Simulation summary

According to r2SCAN meta-GGA, Ag2InF5 [Cmcm, #63] ((010)-plane biaxial strain: +1%) has a longest F–neighbour distance in the first coordination sphere of 2.429 angstrom.
According to GGA-PBEsol, UAu2Si2 [P4/nmm] (remark: not the ground state) has a mean atomic volume of 18.2 Å³/atom.
At the MS1 level, MoCo2Ni [P4/mmm] shows a mean atomic volume of 11.3 Å³/atom.
According to LDA (VWN), AsSb [P63/mmc, #194] (remark: doubtful: it includes the strain energy of another functional's geometry) has a relative energy E_rel (reference: C2/m structure) of 100.7 meV per atom.
According to GGA-PBEsol, BaCuSeF [P4/nmm, #129] has a conduction-band effective mass of 0.42 mₑ.
According to GGA-PBEsol, MgGeO3 [Pbca] (-2.25% biaxial strain in the (001) plane) (remark: doubtful) has a hole conductivity effective mass (directional harmonic mean) of 6.390 mₑ.
According to GFN1-xTB (tight binding), GeSi7 [R-3m, #166] ((0001)-plane biaxial strain: +2.4%) has a theoretical band-gap energy of 0.00 eV.
According to DFT-LDA, Bi5As4Te [Immm] has a D(E) averaged from about 0.2 eV below to about 0.2 eV above EF of 0.362 states/eV per atom.
At the r2SCAN meta-GGA level, Cs2LuInI6 [I4/mmm, #139] shows a mean atomic volume of 49.5 Å³/atom.
According to GGA-PBEsol, CoAg3Ti3Al [C222, #21] has a degree of spin polarisation around EF of 9.01 % and a largest on-site spin moment of 0.659 Bohr magnetons.
According to HISS, Ti3Sn [Pm-3m, #221] (sheared by +1.12% between the [110] and [001] axes) has a theoretical band-gap energy of 0.00 eV.
At the SevenNet-l3i5 (machine-learned potential) level, Au2Ag2Ga [Cmcm, #63] shows a mean atomic volume of 18.6 Å³/atom.
According to r2SCAN+D3(BJ), NbW2S5Te [Cm, #8] has an E_form of -0.92 eV per atom.
According to r2SCAN meta-GGA, Mg4HgS5 [R-3m, #166] has a theoretical minimum direct band gap of 1.692 eV.
At the BEEF-vdW level, Hf2OF5 [Immm, #71] shows an E_form of -3.57 eV per atom.
At the r2SCAN meta-GGA level, YRu3AlSn [P-6m2, #187] shows a unit cell dimension a of 5.593 angstrom, a length of lattice vector c of 4.022 angstrom, a mass per unit volume of 8.197 g/cm3 and an average nearest-neighbor distance ⟨dNN⟩ of 2.665 angstrom.
According to AM05, Y2ZrC3 [P-3m1, #164] (constrained to the Y2ZrN3 lattice) has a theoretical band-gap energy of 0.00 eV.
At the rVV10 level, Zn4AtI7 [Cm] (remark: doubtful) shows a hole conductivity effective mass (directional harmonic mean) of 0.720 mₑ.
At the MACE-MPA-0 (machine-learned potential) level, Sr2RuAlO6 [Fm-3m, #225] (remark: not the ground state) shows a VRH shear modulus G of 82.09 GPa, a polycrystalline Young's modulus (Hill) of 209.8 GPa, an elastic stiffness coefficient c11 of 250.1 GPa, an elastic stiffness coefficient c12 of 110.8 GPa, an elastic stiffness coefficient c44 of 91.60 GPa and a Poisson's ratio (Hill) of 0.278.
At the r2SCAN meta-GGA level, cubic SrTiO3 [Pm-3m] shows a mean atomic volume of 12.0 Å³/atom. Measurements on it find a volume of 11.85 Å³/atom (diffraction).
According to DFT-LDA, TiNi6Ga [P4/mmm, #123] has a D(E) averaged from about 0.2 eV below to about 0.2 eV above EF of 0.793 states/eV per atom.
At the GGA-PBEsol level, Pb2HfSnO6 [Fm-3m] (remark: doubtful) shows a hole conductivity effective mass (directional harmonic mean) of 0.789 mₑ.
According to PET-OMat-S (machine-learned potential), Nb4AgAlC2 [P-6m2] has a VRH shear modulus G of 75.08 GPa, a polycrystalline Young's modulus (Hill) of 193.6 GPa, an elastic stiffness coefficient c11 of 267.8 GPa, an elastic stiffness coefficient c12 of 86.74 GPa, an elastic stiffness coefficient c13 of 109.3 GPa and an elastic stiffness coefficient c33 of 231.2 GPa.
At the OFR2 level, CrTi2ZrN4 [R3m, #160] shows a theoretical band-gap energy of 0.00 eV.